Within r2SCAN, Y2WO6 (space group P212121) is found to have a formation energy of -3.31 eV per atom. Experimentally, Y2WO6 (P2/c) has a formation enthalpy of -2929 kJ/mol.
SrMgRhH6 (space group F-43m) was studied in r2SCAN, where its formation energy equals -0.40 eV per atom.
Mg1 O6 Pb2 U1 (space group R3) was studied in r2SCAN, where its formation energy equals -2.41 eV per atom.
Within r2SCAN, Ba2 Ga1 Si3 (space group P3m1) is found to have a formation energy of -0.49 eV per atom.
Within rev-vdW-DF2, PbSb2S4 (space group R-3m) is found to have a formation energy of -0.35 eV per atom.
Ca1 N2 Si1 (space group Cc) was studied in r²SCAN+rVV10, where its formation energy equals -1.49 eV per atom.
Within r2SCAN, H4 Ni1 Ta3 (space group P4/mmm) is found to have a formation energy of -0.11 eV per atom.
Within r²SCAN+rVV10, K3S2 (space group Immm) is found to have a formation energy of -1.15 eV per atom.
Al2 As1 Se6 Y1 (space group Pm) was studied in r²SCAN+rVV10, where its formation energy equals -1.03 eV per atom.
Al1 Na1 Si1 (space group P4/nmm) was studied in r2SCAN, where its formation energy equals -0.15 eV per atom.
Cd1 Li1 Mg1 Rh3 (space group P6̄) was studied in PBE, where its formation energy equals -0.19 eV per atom.
Within r2SCAN, Au1 Ba1 Bi1 Tl2 (space group I4mm) is found to have a formation energy of -0.49 eV per atom.
Br1 Cr1 Se1 (space group Amm2) was studied in r²SCAN+rVV10, where its formation energy equals -0.94 eV per atom.
Within PBE, Ba3Au (space group R-3m) is found to have a formation energy of -0.38 eV per atom.
Cd1 Cu1 I1 Te1 (space group P3m1) was studied in HSE06, where its formation energy equals -0.45 eV per atom.
Within r2SCAN, Cu1 P3 Zn4 (space group Cm) is found to have a formation energy of -0.19 eV per atom.
Within r2SCAN, C3 Rh1 Ti4 (space group R3̄m) is found to have a formation energy of -0.92 eV per atom.
Bi1 Na1 O6 Ti2 (space group P1) was studied in r2SCAN, where its formation energy equals -2.64 eV per atom.
As2 Ca1 O6 (space group P3̄1m) was studied in r2SCAN, where its formation energy equals -1.94 eV per atom.
Within HSE06, Li3 Mg1 N3 Zn2 (space group Imm2) is found to have a formation energy of -0.43 eV per atom.
Within HSE06+D3, I3 Y1 (space group R3̄) is found to have a formation energy of -1.61 eV per atom. Experimentally, it has a formation enthalpy of -143.2 kcal/mol (298 K).
Within r2SCAN, La1 O4 P1 (space group I4₁/a) is found to have a formation energy of -3.24 eV per atom. In the lab, La1 O4 P1 (P21/c) shows a formation enthalpy of -1994 kJ/mol (powder, 298 K, oxide melt solution calorimetry).
Within r²SCAN+D3, Ba1 Ga1 H1 Si1 (space group P3̄m1) is found to have a formation energy of -0.54 eV per atom.
Within vdW-DF-cx, tetrarooseveltite (BiAsO₄) is found to have a formation energy of -1.41 eV per atom. In the lab, BiAsO4 (phase not stated) shows a formation enthalpy of -795.21 kJ/mol (298.15 K).
Within r²SCAN+rVV10, Na4Te3 (space group I-43d) is found to have a formation energy of -0.78 eV per atom.
Within r2SCAN, Y2Rh3PdPb2 (space group P-4m2) is found to have a formation energy of -0.62 eV per atom.
Within r²SCAN+rVV10, I2 La1 O2 Y1 (space group P4mm) is found to have a formation energy of -3.05 eV per atom.
Within LDA, Mo2 Ti2 Zr1 (space group I4/mmm) is found to have a formation energy of -0.03 eV per atom.
LiTlHPO3 (space group C2) was studied in r²SCAN+rVV10, where its formation energy equals -1.81 eV per atom.
Within HSE06, Ba1 F4 Pb1 (space group R3̄m) is found to have a formation energy of -3.21 eV per atom.
S4 Sc1 Ta1 (space group P2) was studied in r2SCAN, where its formation energy equals -1.53 eV per atom.
CrVO4-type InPO₄ was studied in r²SCAN+rVV10, where its formation energy equals -2.30 eV per atom.